Computed values

| Formula | Space group | Case | Method | Remark | Result | measured |
|---|---|---|---|---|---|---|
| PtBi2 | P31m | neutral Bi vacancy (site 3 of 3), 27-atom cell | r²SCAN | - | density of states within about 0.4 eV of the Fermi level 0.418 states/eV per atom | - |
| Sc2SeTe2 | - | germanium dopant on a scandium site (Ge_Sc) (3-fold site) in a sheet, 12.5% Ge-doped | PBE | doubtful | work function 5.8 eV | - |
| MnZnSe2 | P3m1 | - | PBEsol | - | computed band gap 0.2 eV | - |
| (110) antifluorite Na2Te surface | - | 15.5-Å-thick slab | PBE | - | electron affinity 2.7 eV | - |
| (010) HfTiSi2 surface | P2_1/m | 5.5-Å-thick slab | PBE | - | density of states within about 0.2 eV of the Fermi level 0.497 states/eV per atom | - |
| galena (PbS) | - | - | WC | - | computed smallest direct gap 0.171 eV | smallest direct gap = 0.41 eV (rocksalt, 300 K) |
| Ca3Ag3AsP2 | P-6 | - | PET-MAD-S 1.6 (machine-learned potential) | - | shear modulus (Hill average) 40.92 GPa; Young's modulus (Hill average) 102.0 GPa; highest zone-centre vibration of the computed cell 250.5 cm⁻¹; energy of mixing from CaAgAs and CaAgP in the P-62m structure 3.022 meV/atom; Poisson's ratio (Hill average) 0.246; longitudinal speed of sound in a polycrystal 4.809 km/s | - |
| (111) Ag3Pd surface | Pm-3m | 11.8-Å-thick slab | AM05 | doubtful | density of states within about 0.2 eV of the Fermi level 0.225 states/eV per atom | - |
| ScAlB2N4 | Pm | - | PBEsol | - | density 3.650 g/cm³; mean distance to the nearest neighbour 1.653 Å; lattice constant a 4.431 Å; lattice constant b 2.870 Å; lattice constant c 5.356 Å; β of the conventional cell 92.24 ° | - |
| AgBiS2 | R-3m | (11-20) surface, 6.2 Å film | PBE | - | ionization potential 5.1 eV | - |
| (101) TlGaTe2 surface | I4/mcm | 5.3-Å-thick slab | LAK | - | computed smallest direct gap 1.086 eV | - |
| WTiSi2 | P-6m2 | hafnium dopant on a tungsten site (Hf_W), 1/9 substitution | PBE | - | substitution energy -0.5 eV | - |
| YAlO3 | Imma | strontium dopant on an yttrium site (Sr_Y), 1/8 substitution | PBEsol | doubtful: the moment doesn't fit the electron count, so bands are partly filled on this k-mesh | computed widest gap near the Fermi level 4.437 eV; computed gap between filled and empty levels 0.000 eV | - |
| PbZrSe3 | Cm | - | PBE | doubtful: the average over energy may be far from the value at the Fermi level itself, and can even change the other way | density of states within about 0.4 eV of the Fermi level 0.239 states/eV per atom | - |
| Zn3Si2GeN6 | P31m | - | PBE | - | lattice constant a 5.404 Å; lattice constant c 5.296 Å | - |
| Ta4GeC3 | P-43m | - | TPSS | - | density of states within about 0.4 eV of the Fermi level 0.413 states/eV per atom | - |
| (11-20) δ1-MoN surface | - | 7.1-Å-thick slab | PBEsol | - | density of states within about 0.2 eV of the Fermi level 0.703 states/eV per atom | - |
| Ge4H | - | two-dimensional structure, Cl-terminated in place of the outermost H | PBEsol | - | electron affinity 5.7 eV | - |
| Mg3Si2GeN3P3 | P31m | - | optB88-vdW | - | volume 17 Å³ per atom | - |
| Mg2AsI | R3m | (11-20) surface, 8.9 Å film | PBE+D3 | - | ionization potential 5.1 eV | - |
| TaSiC2 | P3m1 | neutral Si vacancy (site 1 of 3), 36-atom cell, from the pure elements | PET-MAD-S 1.6 (machine-learned potential) | - | defect formation energy 3.8 eV | - |
| (11-20) NaBiF4 surface | R-3m | 4.1-Å-thick slab | SevenNet-0 (machine-learned potential) | - | surface energy 0.2 J/m² | - |
| ScVAs2Cl2 | Pm | two-dimensional structure, 2-layer stack | r²SCAN+rVV10 | doubtful | work function 5.0 eV | - |
| Ge3Si2C | P3m1 | - | PBEsol+D3(BJ) | - | density of states within about 0.4 eV of the Fermi level 0.104 states/eV per atom | - |
| HfSSe | C2/m | sheet, 1 layer | PET-OMat-S+D3(BJ) (machine-learned potential) | - | energy of formation -1.4 eV per atom | - |
| MgZnO2 | - | thin film exposing the (110) face, ~8 Å thick ({100} of the parent cubic lattice) | LDA | - | ionization potential 4.8 eV | - |
| KNi2Se2 | I4/mmm | (100) surface, 3.9 Å film | PBEsol | - | work function 4.4 eV | - |
| greenockite (CdS) | - | (10-10)-oriented surface, 3.6-Å-thick slab | r²SCAN | - | computed smallest direct gap 2.394 eV | bulk CdS (P63mc): band gap = 2.5 eV |
| K2NiF4 | Fmmm | neutral fluorine vacancy (V_F) (next to 1 Ni), 28-atom supercell, elemental reference states | PBEsol | - | defect formation energy 4.7 eV | - |
| (11-20) LaYO3 surface | P3m1 | 7.6-Å-thick slab | PBE0@PBE | - | computed smallest direct gap 5.246 eV | - |
| InAlO3 | R3c | (11-20) surface, 7.8 Å film | PBE+D3 | - | ionization potential 6.7 eV | - |
| cadmium thiogallate (CdGa2S4) | - | neutral gallium vacancy (V_Ga) (site 2 of 2), 35-atom supercell, elemental reference states | PET-OMat-S (machine-learned potential) | - | defect formation energy 5.5 eV | - |